La5W2O12 (C2/m) by r²SCAN+U+rVV10 → volume 15 Å³ per atom
Tm2Ge2O7 (Fd-3m) by r²SCAN → volume 11 Å³ per atom [experiment: Tm2Ge2O7 (P41212): volume = 12.78 Å³/atom (diffraction)]
rutile hafnium oxide (#136) by HSE → formation energy -3.6 eV per atom [experiment: HfO2 (phase not stated): formation enthalpy = -1120 kJ/mol (298 K)]
Cu12Al (Im-3), (321) surface by r²SCAN → work function 4.5 eV
Rh5Ge3 (R-3m), (10-11) surface by r²SCAN → work function 4.7 eV
Sr5CuIr4O18 (P1) by r²SCAN → formation energy -1.7 eV per atom
Sc2TiAl6(103) surface (#141) by r²SCAN → surface energy 1.4 J/m²
CuMg2InSe4 (Cm), neutral Cu vacancy, Cu-rich by r²SCAN+rVV10 → formation energy 0.4 eV
KWO3(110) surface (#221) by r²SCAN+rVV10 → surface energy 1.7 J/m²
Hg11Cd9Te4S16 (#81), neutral vacant cadmium site, Cd-rich conditions by r²SCAN+rVV10 → formation energy 3.1 eV
CuSbAs2 (#115) by r²SCAN+rVV10 → shear modulus 28 GPa, Young's modulus 74 GPa
Ni3Ga2Al(0001) surface (#191), without spin polarization by r²SCAN → work function 4.4 eV
ZrCl4 (zirconium tetrachloride) (#18) by r²SCAN+rVV10 → mean surface energy of the equilibrium shape 0.15 J/m², share of the equilibrium shape on its main form of face 30 %, flatness of the equilibrium shape 1.37, elongation of the equilibrium shape 1.48, sphericity of the equilibrium shape 0.87, formation energy of a 5 nm particle -2.111 eV per atom
Ta4MnSi2P (#140) by r²SCAN → volume 15 Å³ per atom
Cd15SnGe8Si8P32 (#81) by r²SCANh → theoretical band gap with spin-orbit coupling 0.51 eV, density 4.27 g/cm³, energy above competing phases 27 meV/atom
CsHf20HTe8 (#25) by r²SCAN+rVV10 → formation energy -0.5 eV per atom